Relaxed structures from a DFT study of Mn on Cd's site in CdS (P63mc)

They can include metastable forms and reference structures, such as a clean host or a free molecule. Learned potentials proposed many of the starting structures, and made any amorphous part.

A periodic cell (Cd23MnS24, charge +1, net moment 4 μB), relaxed in DD-RSH-CAM:
48
Lattice="8.2872 0 -6.7361 -4.1436 7.1769 -6.7361 4.1436 7.1769 6.7361" pbc="T T T"
Cd 4.143 4.788 -10.109
S 4.128 4.778 -7.57
S 2.058 8.379 -7.577
S 6.206 8.366 -7.578
Cd 6.207 5.971 -6.75
Cd 4.161 2.392 -6.732
Mn 8.284 2.387 -6.736
Cd 2.057 5.983 -6.734
Cd 4.14 9.576 -6.738
S 8.292 2.4 -4.27
S 4.15 2.39 -4.197
S -2.062 5.98 -4.196
S 2.062 5.979 -4.198
S 6.213 5.98 -4.21
S -0.002 9.565 -4.212
S 4.15 9.578 -4.202
S 8.303 9.571 -4.203
S 6.228 13.174 -4.223
Cd 2.072 1.197 -3.355
Cd 6.238 1.206 -3.376
Cd 4.139 4.787 -3.376
Cd 8.282 4.778 -3.386
Cd -2.081 8.377 -3.381
Cd 2.077 8.373 -3.371
Cd 6.227 8.375 -3.383
Cd 0.009 11.956 -3.379
Cd 4.155 11.98 -3.385
Cd 0 4.775 -3.345
S 2.004 1.213 -0.815
S -0.013 4.715 -0.806
S 4.129 4.775 -0.835
S 8.29 4.793 -0.847
S 2.07 8.348 -0.833
S 6.236 8.367 -0.844
S 10.415 8.408 -0.822
S -0.002 11.95 -0.841
S 4.133 11.966 -0.846
Cd 4.119 2.379 -0.012
Cd 2.052 5.957 0.006
Cd 6.208 5.974 -0.01
Cd 10.373 5.993 -0.026
Cd -0.002 9.554 -0.007
Cd 4.153 9.564 -0.032
Cd 2.065 13.154 0.004
S 2.075 5.987 2.542
S 6.217 5.99 2.526
S 4.161 9.574 2.511
Cd 2.095 8.387 3.361

A periodic cell (Cd23MnS24, net moment 5 μB), relaxed in DD-RSH-CAM:
48
Lattice="8.2872 0 -6.7361 -4.1436 7.1769 -6.7361 4.1436 7.1769 6.7361" pbc="T T T"
S 4.124 4.777 -7.574
S 2.06 8.373 -7.581
S 6.203 8.361 -7.58
Cd 6.207 5.961 -6.755
Mn 8.28 2.386 -6.735
Cd 2.057 5.978 -6.742
Cd 4.135 9.565 -6.735
Cd 8.28 9.552 -6.745
S 8.297 2.399 -4.258
S 4.146 2.394 -4.193
S -2.059 5.98 -4.192
S 2.072 5.987 -4.202
S 6.218 5.986 -4.213
S 0.009 9.573 -4.211
S 4.153 9.577 -4.199
S 8.301 9.568 -4.204
S 6.224 13.163 -4.215
Cd 2.072 1.203 -3.358
Cd 6.235 1.205 -3.385
Cd 0.011 4.779 -3.357
Cd 4.148 4.793 -3.379
Cd 8.292 4.784 -3.385
Cd -2.069 8.382 -3.384
Cd 2.08 8.379 -3.376
Cd 6.228 8.376 -3.379
Cd 4.154 11.975 -3.38
Cd 8.291 11.962 -3.379
S 2.012 1.213 -0.812
S -0.007 4.722 -0.812
S 4.139 4.783 -0.837
S 8.285 4.78 -0.845
S 2.063 8.352 -0.838
S 6.221 8.37 -0.841
S 10.401 8.4 -0.815
S -0.006 11.946 -0.838
S 4.127 11.965 -0.842
Cd 4.122 2.384 -0.018
Cd 2.057 5.961 0.002
Cd 6.21 5.977 -0.009
Cd 10.358 5.986 -0.023
Cd 4.139 9.563 -0.025
Cd 8.292 9.56 0.001
Cd 2.057 13.157 0.002
S 2.081 5.992 2.545
S 6.223 5.992 2.532
S 4.155 9.575 2.512
Cd 4.157 4.786 3.357
Cd 2.093 8.387 3.374
